Computed values

GW (G₀W₀@r2SCAN) gives triclinic C22H10Cl4N2 (P-1) (at 3 GPa) a theoretical electronic band gap of 2.93 eV. AM05 gives orthorhombic Cs2TiBr4I2 (Immm) a theoretical electronic band gap of 1.08 eV. In experiments on Cs2TiBr4I2 (alloy, Fm-3m), the optical gap is 1.13 eV (indirect optical onset).